Calculated properties

tetragonal MgCu₂GeTe₄ [I4̄2m, #121] / hybrid DFT (HSE06) / atomic volume 28.6 Å3/atom
trigonal NaLi₂YP₂ [P3̄m1, #164] / DFT-LDA / atomic volume 16.6 Å3/atom
monoclinic CaAuInGa [C2/m, #12] / PET-OMat-S (machine-learned potential) / atomic volume 22.5 Å3/atom
monoclinic SnBrI₃ [P2₁, #4] / rVV10 / atomic volume 42.8 Å3/atom
orthorhombic KCuS [Pnma, #62] / DFT (r2SCAN) / atomic volume 29.4 Å3/atom
rhombohedral ScPt₂Zn₂Ga₂ [R3̄m, #166] / DFT (r2SCAN) / atomic volume 16.2 Å3/atom
MgHfNi2 [Cmmm] / SevenNet-l3i5 (machine-learned potential) / atomic volume 15.6 Å3/atom
trigonal RbNaHgF₆ [P312, #149] / SOGGA / atomic volume 19.4 Å3/atom
rhombohedral SrCu [R3̄m, #166] / SevenNet-l3i5 (machine-learned potential) / atomic volume 31.4 Å3/atom
rhombohedral ordered Hg₀.₂Cd₀.₈S₀.₂Te₀.₈ [R3m, #160], -0.8% biaxial strain in the (0001) plane / Stillinger-Weber (force field) / atomic volume 31.6 Å3/atom
trigonal EuMn₂Bi₂ [P3̄m1, #164] / DFT (r2SCAN) (remark: not the ground state) / atomic volume 29.9 Å3/atom
KLi2Sb [R-3m] / mBEEF / atomic volume 27.5 Å3/atom
tetragonal ZrNb₂Mo [P4/mmm, #123] / hybrid DFT (HSE06) / atomic volume 18.4 Å3/atom
YZnCuSi2 [I-4m2] / DFT-LDA / atomic volume 15.5 Å3/atom
rhombohedral BaCN₂ [R3̄m, #166] / PET-OMAD-S (machine-learned potential) / atomic volume 20.0 Å3/atom
rhombohedral Cd₃Zn₄O₇ [R3m, #160] / r2SCAN+rVV10 / atomic volume 13.4 Å3/atom
tetragonal WS₃ [P4/ncc, #130] / rVV10 / atomic volume 24.9 Å3/atom
orthorhombic Zr₂TaRu₆Zn₃ [Cmmm, #65] / HSE12s / atomic volume 14.9 Å3/atom
rhombohedral PbSnSSe [R3m, #160], +2.4% biaxial strain in the (0001) plane / PET-OMat-S (machine-learned potential) / atomic volume 28.0 Å3/atom
hexagonal Si [P6̄2m, #189] / LAK / atomic volume 13.6 Å3/atom [expt.: Si (Fd-3m): volume 20.02 Å³/atom (298 K, diffraction)]
tetragonal CuAu₂SbSe₄ [I4̄, #82] / PET-OMat-S (machine-learned potential) / atomic volume 26.3 Å3/atom
orthorhombic ordered In₀.₆Ga₀.₂Al₀.₂As [Imm2, #44] / PET-OMAD-S (machine-learned potential) / atomic volume 26.0 Å3/atom
hexagonal CsScS₂ [P6₃/mmc, #194] / hybrid DFT (HSE06) / atomic volume 25.8 Å3/atom
orthorhombic TiAgB [Cmcm, #63], +2.4% biaxial strain in the (100) plane / MACE-MPA-0 (machine-learned potential) / atomic volume 13.3 Å3/atom
trigonal Ti₆In₂N [P3̄m1, #164] / hybrid DFT (HSE06) / atomic volume 16.1 Å3/atom
BaZnCu2P2 [P-3m1] / hybrid DFT (HSE06) / atomic volume 18.2 Å3/atom
rhombohedral As₄Se₃ [R3̄m, #166], at 1.5 GPa / rev-vdW-DF2 / atomic volume 22.0 Å3/atom
orthorhombic ordered In₀.₂₅Ga₀.₂₅Al₀.₅N [Pmm2, #25] / DFT (r2SCAN) / atomic volume 11.8 Å3/atom
ScTiFe4 [F-43m] / r2SCAN+rVV10 (remark: doubtful) / atomic volume 13.8 Å3/atom
H [P63/mmc] / HSE06+D3 (remark: doubtful: two programs disagree under rVV10) / atomic volume 10.7 Å3/atom
tetragonal Mn₂RhGe [P4/mmm, #123] / DFT (r2SCAN) / atomic volume 14.2 Å3/atom
Zr4CuZn [P4/mmm] / hybrid DFT (HSE06) / atomic volume 20.0 Å3/atom